With DFT (PBEsol), we obtain for Mn2RuAuSb2 (P-4m2, no. 115) (+3% uniaxial strain along [110]) an average lateral strain of -1.228 %.

With B3PW91, we obtain for InAl3PAs3 (Pmm2, no. 25) a computed bandgap energy of 2.46 eV.

With WC, we obtain for WOs3P6Sb2 (Cm) a computed bandgap energy of 0.00 eV.

Calculations on SrMg4O5 (C2/m, no. 12) (+3% biaxial strain in the (001) plane) with r2SCAN meta-GGA yield a cell length a of 10.42 Å, a lattice constant b of 3.147 Å, a cell parameter along the c axis of 7.907 Å, a density of 3.847 g cm⁻³, an average nearest-neighbor distance of 2.095 Å and a shortest Sr–neighbor distance in the first coordination shell of 2.443 Å.

When Fe3Si (Fm-3m) is measured, the ordered moment is 1.35 μB (DO3 ordered, for Fe, polarized neutron diffraction). Calculations on Fe3Si (Fm-3m, no. 225) with r2SCAN+rVV10 yield a density of electronic states g(E) within roughly 0.2 eV on either side of the Fermi level of 0.701 states/eV per atom, a Fermi velocity averaged over the Fermi surface of 4.162 10⁵ m/s, a spin polarisation near the Fermi level of -39.06 % and a maximum local spin moment of 2.645 Bohr magnetons.

With HLE17, we obtain for Ga3Al5PAs7 (Pm, no. 6) (+1.6% uniaxial strain along [001]) a direction-averaged hole mass mh (harmonic mean) of 0.235 m_0.

Calculations on Cs2GaH4F (P4/mmm, no. 123) with r2SCAN+D3(BJ) yield an E_f of -0.78 eV/atom.

With DFT (PBEsol), we obtain for CrCu5 (Cmmm) a net spin moment of 0.61 Bohr magnetons per atom.

With r2SCAN meta-GGA, we obtain for In2ScN3 (P3m1, no. 156) a density of 5.754 g cm⁻³, an average nearest-neighbor distance of 2.134 Å, a cell length a of 3.550 Å, a cell parameter along the c axis of 16.74 Å and an avg. NN distance at the Sc site (4 neighbors) of 2.116 Å.

With vdW-DF-cx, we obtain for TiMoSe2Te2 (P3m1, no. 156) (+2.4% biaxial strain in the (0001) plane) (remark: doubtful: the average over energy may be far from the value at the Fermi level itself, and can even change the other way) a density of electronic states g(E) within roughly 0.2 eV on either side of the Fermi level of 0.354 states/eV per atom.

With GFN1-xTB (tight binding), we obtain for InBi2Se4 (R-3m, no. 166) (remark: without LO-TO splitting) a highest Γ-point phonon frequency of 187 cm^-1.

Calculations on InGa2Al3N6 (P3m1, no. 156) (-1.5% biaxial strain in the (0001) plane) with DFT (PBEsol) yield a strain perpendicular to the (0001) plane of 0.816 %.

With r2SCAN meta-GGA, we obtain for VTi2Si3C6 (P3m1) (at 8 GPa) a volume per atom of 11.0 Å^3/atom.

With DFT (PBEsol), we obtain for InB3P4 (Cm, no. 8) a volume per atom of 18.1 Å^3/atom.

Calculations on Ba3Hf2O7 (I4/mmm, no. 139) with DFT (PBEsol) yield an average electron effective mass of 0.49 m_0.

Calculations on AgCoF4 (Cmmm, no. 65) with DFT-LDA (remark: doubtful: it includes the strain energy of another functional's geometry) yield an E_f of -1.65 eV/atom.

Calculations on AgAlGeO4 (C2, no. 5) with r2SCAN meta-GGA yield a volume per atom of 14.3 Å^3/atom.

With r2SCAN meta-GGA, we obtain for Ni2Cu3Pt3Al2 (Pm) a volume per atom of 13.2 Å^3/atom.

With r2SCAN meta-GGA, we obtain for Sc2TaNbO8 (Pnc2, no. 30) a volume per atom of 11.6 Å^3/atom.

With revPBE0, we obtain for HRhS2 (Pmn21, no. 31) an energy at which optical absorption first reaches 10 per micrometre of 2.525 eV, a reflectance R at λ = 589 nm of 32.27 %, a n(589 nm) of 3.630, an imaginary refractive index (589 nm) of 0.000, a n(193 nm) of 1.852 and an imaginary refractive index (193 nm) of 1.523.

Calculations on Ag2CoNiAl4 (P4mm) with r2SCAN meta-GGA yield an elastic stiffness constant C13 of 111.2 GPa, an elastic stiffness constant C33 of 149.7 GPa, an elastic stiffness constant C44 of 71.85 GPa, a maximum local spin moment of 0.843 Bohr magnetons, a Voigt-Reuss-Hill Poisson ratio ν_VRH of 0.308 and a vL (polycrystal) of 5.635 km/s.

Calculations on Zr5Ni3 (P4/mmm, no. 123) with SevenNet-0 (machine-learned potential) yield an elastic stiffness constant C44 of 17.66 GPa, a Voigt-Reuss-Hill Poisson ratio ν_VRH of 0.427, a vL (polycrystal) of 4.371 km/s, an aggregate shear-wave velocity VS of 1.563 km/s and a θD from the mean sound velocity of 200.8 K.

Calculations on C10H24As2O4 (C2/m, no. 12) with HSE06+D3(BJ) (remark: doubtful) yield an average electron effective mass of 1.51 m_0.

Calculations on Mg2SeS (Pmc21, no. 26) with G0W0+BSE yield a median of the energy distribution of optical transitions of 6.208 eV.

With DFT (PBEsol), we obtain for La4Cu4O4SSe3 (P4mm) an average electron effective mass of 0.56 m_0.

With r2SCAN+D3(BJ), we obtain for Bi2S2Se (R3m, no. 160) an elastic stiffness constant C13 of 19.10 GPa, an elastic stiffness constant C33 of 36.33 GPa, an elastic stiffness constant C44 of 17.50 GPa and a Voigt-Reuss-Hill Poisson ratio ν_VRH of 0.246.

With r2SCAN+rVV10, we obtain for C5H8F4N2O (C2/c, no. 15) (+1.5% biaxial strain in the (001) plane) (remark: doubtful) a direction-averaged hole mass mh (harmonic mean) of 8.094 m_0.

Calculations on ZnTiN2 (I-42d, no. 122) with DD-RSH-CAM yield a computed direct band gap of 4.064 eV.

Calculations on MnNi4Au (P-1, no. 2) (on the lattice of MnPd4Au) with r2SCAN meta-GGA yield a density of electronic states g(E) within roughly 0.4 eV on either side of the Fermi level of 0.992 states/eV per atom, a spin polarisation near the Fermi level of -61.86 % and a maximum local spin moment of 4.427 Bohr magnetons.

Calculations on MnIr4Al5 (P4/mmm, no. 123) with DFT-LDA yield a net spin moment of 0.13 Bohr magnetons per atom.

With r2SCAN+rVV10, we obtain for NiAgSn8 (C222, no. 21) a density of electronic states g(E) within roughly 0.2 eV on either side of the Fermi level of 0.394 states/eV per atom.

Calculations on InSiO3 (P-31m, no. 162) with SevenNet-l3i5 (machine-learned potential) yield a VRH shear modulus G of 45.74 GPa, a VRH-averaged elastic modulus E of 119.3 GPa, an elastic stiffness constant C11 of 198.7 GPa, an elastic stiffness constant C12 of 91.40 GPa, an elastic stiffness constant C13 of 50.37 GPa and an elastic stiffness constant C33 of 150.8 GPa.